| Crystal | Space group | System | Functional | Remark | Computed energy band gap [eV] | measured |
|---|---|---|---|---|---|---|
| ordered Hg<sub>0.4</sub>Zn<sub>0.6</sub>S<sub>0.8</sub>Se<sub>0.2</sub> | Imm2 | (010) face, 4.0 Å thin film | hybrid DFT (HSE06) | - | 2.44 | - |
| 2H-silicon carbide | - | (10-10) face, H-terminated 10.7 Å slab | HSE06@PBE | - | 3.72 | bulk SiC (2H, P63mc): band gap = 3.33 eV (indirect, exciton gap) |
| ordered InTe<sub>0.5</sub>Se<sub>0.5</sub> | R3m | 2D slab, N = 2 layers | PBEsol+D3(BJ) | - | 0.77 | - |
| ordered GeSe<sub>0.5</sub>S<sub>0.5</sub> | Pmc2<sub>1</sub> | 2D slab, layer number N = 1 | HSE06@PBE | - | 1.82 | bulk GeSe0.5S0.5 (alloy, Pnma): band gap = 1.28 eV (optical absorption) |
| SrAl<sub>4</sub> | I4/mmm | (100) face, 8.8 Å thin film | DFT (r2SCAN) | - | 0.00 | - |
| 2H-germanium | - | - | rSCAN | doubtful: so small a gap may close between the k-points | 0.06 | - |
| corundum-type indium(III) oxide | R-3c | (0001) face, 7.2 Å thin film | HSE06@PBE | - | 3.01 | bulk In2O3 (corundum (α), R-3c): optical gap = 3.7 eV |
| ordered In<sub>0.5</sub>Al<sub>0.5</sub>P | R3m | (11-20) face, 4.0 Å thin film | hybrid DFT (HSE06) | - | 2.80 | In0.5Al0.5P (alloy, F-43m): smallest direct gap = 2.61 eV (film, 6e+17 carriers per cm³, p-type cladding layer in laser structure, photoreflectance) |
| MgCd2S3 | Pmn21 | - | HSE06@PBE | - | 2.45 | - |
| NbPt<sub>2</sub> | Immm | (010) face, 8.0 Å thin film | DFT (PBE) | - | 0.00 | - |
| Tl2ClBr | R-3m | (11-20) surface, 9.1 Å film | DFT-LDA | - | 2.75 | - |
| Ge4Si | C2/m | (100) surface, 11.4 Å film, hydrogen-capped | HSEsol | doubtful: the cell's symmetry or starting geometry may have kept it from a lower structure | 1.62 | bulk Ge0.8Si0.2 (diamond, random alloy, Fd-3m): band gap = 0.85 eV (300 K) |